First-principles data

SnSi4 in R3m (+2.4% biaxial strain in the (0001) plane, other dimensions held) was studied in hybrid DFT (HSE06), where its calculated Eg (direct) equals 0.716 eV.
HfO2 in #137 (at 2 GPa) was studied in DFT (LDA), where its calculated Eg (direct) equals 4.608 eV. As measured, HfO2 (phase not stated) at ambient pressure has a smallest direct gap of 5.9 eV.
NaLiH2 in #123 was studied in GW (G0W0 from PBE), where its calculated Eg (direct) equals 6.019 eV.
An ultrathin sheet of CdCl2 was studied in hybrid DFT (HSE06), where its calculated Eg (direct) equals 5.537 eV.
Within mBJ, NaNbS3 in #161 is found to have a calculated Eg (direct) of 1.100 eV.
B2NP in #25 (at 1.5 GPa) was studied in SCAN, where its calculated Eg (direct) equals 1.201 eV.
Ga4AlAs5 in #8 (on the lattice of Ga4AlP5) was studied in HSE06@PBE, where its calculated Eg (direct) equals 2.263 eV. As measured, Al0.2Ga0.8As (alloy, F-43m) has a band gap of 1.7 eV (film, host layers of quantum well solar cell).
ZrSi2O6 in #5 (+2% uniaxial strain along [100]) was studied in GW (G0W0 from PBE), where its calculated Eg (direct) equals 7.660 eV.
Within DFT (r2SCAN), InGaAl2N4 in #82 (at 2.5 GPa) is found to have a calculated Eg (direct) of 2.632 eV.
Within DFT (LDA), CdZnS2 in #115 (+0.75% biaxial strain in the (001) plane) is found to have a calculated Eg (direct) of 1.248 eV.
Within HSE06@PBE, 4H-SiC (+1.5% biaxial strain in the (0001) plane) is found to have a calculated Eg (direct) of 4.393 eV. In the lab, unstrained SiC (cubic, F-43m) shows a smallest direct gap of 6.0 eV (300 K).
Within HSE06@PBE, an ultrathin sheet of AlS (on the lattice of GaS) is found to have a calculated Eg (direct) of 3.554 eV.
Within PW91, Ga2AlN3 in #156 (+3% uniaxial strain along [11-20]) is found to have a calculated Eg (direct) of 2.013 eV. Experiment gives Ga2AlN3 (alloy, P63mc) a band gap of 4.09 eV (film, photoluminescence peak).
Within HSE06@PBE, LaLuF6 in #10 (+2.4% uniaxial strain along [010], other dimensions held) (remark: doubtful: the result may have an error that comes from the set-up or the analysis) is found to have a calculated Eg (direct) of 10.97 eV.
Within DFT (r2SCAN), zinc-blende InSb in F-43m (-0.5% uniaxial strain along [111]) (remark: doubtful: the gap is so narrow that the bands may be crossed or inverted) is found to have a calculated Eg (direct) of 0.034 eV. As measured, unstrained InSb (sphalerite, F-43m) has a band gap of 0.18 eV (at Γ).
rhombohedral LiNbO3 in #161 was studied in PW91, where its calculated Eg (direct) equals 3.342 eV. When it is measured, the smallest direct gap is 4.12 eV (optical absorption).